{"formula": "VMnGa", "sg": "I4mm", "case": "-1.5% uniaxial strain along [001]", "xc": "DFT-LDA", "volume per atom [Å³/atom]": 11.9}
{"formula": "BaPtSe", "sg": "No. 194", "xc": "r2SCAN meta-GGA", "volume per atom [Å³/atom]": 25.8}
{"formula": "1T-MnSe2", "sg": "P-3m1", "measured": "MnSe2 (Pa-3): volume = 22.02 Å³/atom (diffraction)", "xc": "vdW-DF-cx", "volume per atom [Å³/atom]": 19.8}
{"formula": "Ba₂ScSbO₆", "sg": "No. 225", "case": "(001) plane strained biaxially by +2.25%", "xc": "DFT (PBEsol)", "volume per atom [Å³/atom]": 14.1}
{"formula": "VMn₂", "sg": "No. 139", "xc": "r2SCAN meta-GGA", "volume per atom [Å³/atom]": 11.3}
{"formula": "In₂Al₂N₃As", "sg": "No. 6", "case": "(001) plane strained biaxially by -2%", "xc": "SOGGA", "volume per atom [Å³/atom]": 14.8}
{"formula": "L10 NiFe", "sg": "P4/mmm", "measured": "volume = 11.49 Å³/atom (diffraction)", "xc": "DFT (PBEsol)", "volume per atom [Å³/atom]": 10.8}
{"formula": "NbAs", "sg": "I41md", "case": "+2.4% biaxial strain in the (100) plane", "measured": "unstrained NbAs (I41md): volume = 17.39 Å³/atom (diffraction)", "xc": "HISS+SOC", "volume per atom [Å³/atom]": 17.5}
{"formula": "tantalum digermanide (TaGe₂)", "sg": "No. 129", "measured": "TaGe2 (P6222): volume = 15.79 Å³/atom (diffraction)", "xc": "DFT (PBEsol)", "volume per atom [Å³/atom]": 16.6}
{"formula": "SbSCl", "sg": "P3m1", "xc": "HSE06+D3(BJ)", "volume per atom [Å³/atom]": 25.2}
{"formula": "CsSnTe2S", "sg": "P1", "xc": "PET-OMat-S (machine-learned potential)", "volume per atom [Å³/atom]": 41.1}
{"formula": "Ga3AlBP5", "sg": "R3m", "case": "-0.75% uniaxial strain along [11-20]", "xc": "PET-MAD-S 1.6+D3(BJ) (machine-learned potential)", "volume per atom [Å³/atom]": 18.2}
{"formula": "Ti₄AlAsN₂", "sg": "No. 187", "xc": "DFT (PBEsol)", "volume per atom [Å³/atom]": 12.7}
{"formula": "Pb2SeTe", "sg": "P4/nmm", "case": "+1.6% biaxial strain in the (001) plane", "xc": "SOGGA", "volume per atom [Å³/atom]": 31.5}
{"formula": "YRuIr", "sg": "No. 74", "case": "(001) plane strained biaxially by -1.5%", "xc": "DFT (PBEsol)", "volume per atom [Å³/atom]": 17.2}
{"formula": "KLiCu2Se2", "sg": "C2/m", "xc": "r2SCAN meta-GGA", "volume per atom [Å³/atom]": 19.8}
{"formula": "Mg₂SeTe", "sg": "No. 166", "xc": "DFT (PBEsol)", "volume per atom [Å³/atom]": 22.9}
{"formula": "SrGa₂SiN₄", "sg": "No. 121", "xc": "DFT (PBEsol)", "volume per atom [Å³/atom]": 12.1}
{"formula": "ScCo₂Ag", "sg": "No. 123", "xc": "SCAN+rVV10", "remark": "doubtful: it relaxed to a cell whose proportions differ from the given one's by over 8%", "volume per atom [Å³/atom]": 14.6}
{"formula": "rhombohedral KNbO3", "sg": "R3m", "measured": "KNbO3 (P4mm): volume = 12.98 Å³/atom (diffraction)", "xc": "r²SCAN+D3(BJ)-ATM", "volume per atom [Å³/atom]": 12.9}
{"formula": "BaPtSi3", "sg": "I4mm", "xc": "TM", "volume per atom [Å³/atom]": 19.1}
{"formula": "Y₃B₂", "sg": "No. 166", "xc": "r²SCAN+rVV10", "volume per atom [Å³/atom]": 23.0}
{"formula": "CsRb₃Pt₂H₄", "sg": "No. 38", "xc": "HSE06 hybrid DFT", "volume per atom [Å³/atom]": 24.7}
{"formula": "Ag₃VTe₄", "sg": "No. 215", "case": "(110) plane strained biaxially by -2%", "xc": "PET-OMat-S (machine-learned potential)", "volume per atom [Å³/atom]": 33.7}